AgCd2GaS4 (space group Pmn21); DFT (PBE); lattice constant a 8.233 Å; lattice constant b 7.001 Å; lattice constant c 6.688 Å; vs measured: a = 8.139, b = 6.939, c = 6.601 Å (293 K, diffraction, on the paper's own axes)
zinc-blende silicon carbide; r2SCAN-L; lattice constant a 4.356 Å; vs measured: a = 4.35 Å (fcc)
NbS2Cl2 (space group C2/m); LAK; lattice constant a 6.382 Å; lattice constant b 11.252 Å; lattice constant c 6.812 Å; cell angle β 111.11 degrees; vs measured: a = 6.278, b = 11.091, c = 6.693 Å (crystal structure determination, on the paper's own axes)
CsCl-type TlBr (space group Pm-3m); DFT (PBEsol); lattice constant a 3.914 Å; vs measured: a = 3.97 Å (CsCl type, 298 K)
silver gallium telluride (space group I-42d); r2SCAN+D4; lattice constant a 6.337 Å; lattice constant c 12.060 Å; vs measured: a = 6.32, c = 11.983 Å (chalcopyrite, 301 K, X-ray powder diffraction)
Y5Sn3 (space group P63/mcm); DFT (PBE); lattice constant a 8.971 Å; lattice constant c 6.585 Å; vs measured: a = 8.902, c = 6.536 Å (hexagonal, hP16)
fluorite-type CoSi2 (space group Fm-3m); PBE+D3; lattice constant a 5.304 Å; vs measured: a = 5.365 Å (300 K)
Zn4Si2O7(OH)2·H2O (space group Imm2); hybrid DFT (HSE06); lattice constant a 8.468 Å; lattice constant b 10.744 Å; lattice constant c 5.125 Å; vs measured: a = 8.367, b = 10.73, c = 5.115 Å (diffraction, on the paper's own axes)
pyrochlore-type lanthanum zirconate; optB86b-vdW; lattice constant a 10.797 Å; vs measured: a = 10.795 Å (powder XRD at ambient conditions)
full-Heusler Ni2HfSn (space group Fm-3m); B3LYP; lattice constant a 6.307 Å; vs measured: a = 6.24 Å (diffraction)
α-bismuth selenide; r2SCAN+D3; lattice constant a 4.142 Å; lattice constant c 29.353 Å; vs measured: a = 4.14 Å
B20 manganese monosilicide; MS2; lattice constant a 4.493 Å; vs measured: a = 4.558 Å (B20, powder, 298 K, XRD Rietveld refinement)